Computed values

[GGA-PBEsol] YAl₇N₈ (P4/mmm) (remark: doubtful: the gap is so narrow that the bands may be inverted): hole effective mass (harmonic mean over directions) = 0.625 m_0
[WC] ZrWMo₂N₄ (P-3m1) (remark: doubtful: the k-mesh, or the interpolation on it, may be too coarse): DOS within ~0.2 eV of E_F = 0.392 states/eV per atom
[HSE06] SrAl2GeO6 (P4/mmm), at 2 GPa: theoretical electronic band gap = 0.00 eV
[vdW-DF-cx] ordered W₀.₅Mo₀.₅Se₃ (P4mm) (remark: doubtful: it relaxed to a cell whose proportions differ from the given one's by over 8%): V/N = 33.3 A^3/atom
[SevenNet-0 (machine-learned potential)] Cs₃CoBr₅ (I4/mcm), under biaxial strain of -1% in the (001) plane: V/N = 41.1 A^3/atom; vs lab value: unstrained Cs3CoBr5 (I4/mcm): volume = 37.39 Å³/atom (diffraction)
[GGA-PBE] InGaAlSb₃ (P3m1), [1-100] axis strained uniaxially by +0.75%: E_strained − E_unstrained = 0.324 meV atom⁻¹, uniaxial normal stress (compression negative) = 0.465 GPa
[GGA-PBEsol] TiIn (Pm-3m), on the lattice of HfIn (remark: doubtful): ⟨v_F⟩ = 2.329 10⁵ m/s
[GGA-PBEsol] Pd2Ag (Cmcm), at 8 GPa: V/N = 14.6 A^3/atom